[vdW-DF2] Cs3SO4H (P-43m) (remark: without LO-TO splitting): highest phonon wavenumber at q = 0 (without LO–TO splitting) = 925 1/cm
[BLYP] Rb2HgSiSe4 (I-42m, tetragonal) (remark: without LO-TO splitting): highest phonon wavenumber at q = 0 (without LO–TO splitting) = 369 1/cm
[r²SCAN] Hg3BeSeTe3 (Pmm2, orthorhombic) (remark: without LO-TO splitting): highest phonon wavenumber at q = 0 (without LO–TO splitting) = 437 1/cm
[r²SCAN] FeAlGe (P4/nmm), +6.75% shear strain between [110] and [001] (remark: without LO-TO splitting): highest phonon wavenumber at q = 0 (without LO–TO splitting) = 367 1/cm
[r²SCAN] BaSe3 (P-421m, tetragonal), ε_[100] = +2.4%, uniaxial (remark: without LO-TO splitting): highest phonon wavenumber at q = 0 (without LO–TO splitting) = 254 1/cm
[GGA-PBEsol] YInO3 (Pnma), +3% biaxial strain in the (001) plane, other dimensions held (remark: without LO-TO splitting): highest phonon wavenumber at q = 0 (without LO–TO splitting) = 563 1/cm [measured: unstrained YInO3 (P63cm): highest zone-centre phonon 611 cm⁻¹ (powder, 295 K, Raman)]
[rev-vdW-DF2] InAl3AsP3 (Amm2) (remark: without LO-TO splitting): highest phonon wavenumber at q = 0 (without LO–TO splitting) = 409 1/cm
[GGA-PBEsol] B5PAs2Sb2 (Imm2, orthorhombic) (remark: without LO-TO splitting): highest phonon wavenumber at q = 0 (without LO–TO splitting) = 707 1/cm
[LDA] VO2 (Fm-3m), on the lattice of CrO2 (remark: without LO-TO splitting): highest phonon wavenumber at q = 0 (without LO–TO splitting) = 615 1/cm [measured: unstrained VO2 (low-temperature phase, P21/c): highest zone-centre phonon 710 cm⁻¹ (infrared-active, E perpendicular to a_m, infrared spectroscopy)]
[PET-MAD-S 1.6+D3(BJ) (machine-learned potential)] hexagonal WSi2 (P6222) (remark: without LO-TO splitting): highest phonon wavenumber at q = 0 (without LO–TO splitting) = 440 1/cm [measured: WSi2 (I4/mmm): highest zone-centre phonon 450 cm⁻¹ (film, Raman scattering)]
[PET-MAD-S 1.6 (machine-learned potential)] NbRuC (P3m1) (remark: without LO-TO splitting): highest phonon wavenumber at q = 0 (without LO–TO splitting) = 615 1/cm
[HSE] MoCo2 (Cmcm, orthorhombic) (remark: without LO-TO splitting): highest phonon wavenumber at q = 0 (without LO–TO splitting) = 296 1/cm
[PBEsol+SOC] InAl3AsBi3 (Amm2, orthorhombic) (remark: without LO-TO splitting): highest phonon wavenumber at q = 0 (without LO–TO splitting) = 311 1/cm
[r²SCAN] BeZn2STe2 (P63mc, hexagonal) (remark: without LO-TO splitting): highest phonon wavenumber at q = 0 (without LO–TO splitting) = 579 1/cm
[GGA-PBEsol] CuY3N (Pm-3m, cubic) (remark: without LO-TO splitting): highest phonon wavenumber at q = 0 (without LO–TO splitting) = 400 1/cm
[r²SCAN] theta-Al2O3 (C2/m) (remark: without LO-TO splitting): highest phonon wavenumber at q = 0 (without LO–TO splitting) = 843 1/cm [measured: Al2O3 (corundum, R-3c): highest zone-centre phonon 751 cm⁻¹ (ceramic, Raman backscattering)]
[HISS] Ni3SnN (Pm-3m, cubic), +1.5% biaxial strain parallel to (111) (remark: without LO-TO splitting): highest phonon wavenumber at q = 0 (without LO–TO splitting) = 566 1/cm
[GGA-PBEsol] AlB6N4P3 (R3m, rhombohedral), -1.5% biaxial strain parallel to (0001) (remark: without LO-TO splitting): highest phonon wavenumber at q = 0 (without LO–TO splitting) = 1121 1/cm
[r²SCAN] Y3FeNi2 (P4/mmm, tetragonal) (remark: without LO-TO splitting): highest phonon wavenumber at q = 0 (without LO–TO splitting) = 203 1/cm
[LDA] Mn (R-3m, rhombohedral), at 15 GPa (remark: without LO-TO splitting): highest phonon wavenumber at q = 0 (without LO–TO splitting) = 335 1/cm
[MACE-MPA-0 (machine-learned potential)] Sr4Au4As3P (Imm2, orthorhombic), (001) in-plane biaxial strain of -1.5%, no out-of-plane cell relaxation (remark: without LO-TO splitting): highest phonon wavenumber at q = 0 (without LO–TO splitting) = 272 1/cm
[r²SCAN] ZnRh2In (Fm-3m, cubic) (remark: without LO-TO splitting): highest phonon wavenumber at q = 0 (without LO–TO splitting) = 207 1/cm
[r²SCAN] ZnTlAsSe (R3m, rhombohedral) (remark: without LO-TO splitting): highest phonon wavenumber at q = 0 (without LO–TO splitting) = 219 1/cm
[GGA-PBEsol] ScZrSi2As2 (P4mm, tetragonal) (remark: without LO-TO splitting): highest phonon wavenumber at q = 0 (without LO–TO splitting) = 308 1/cm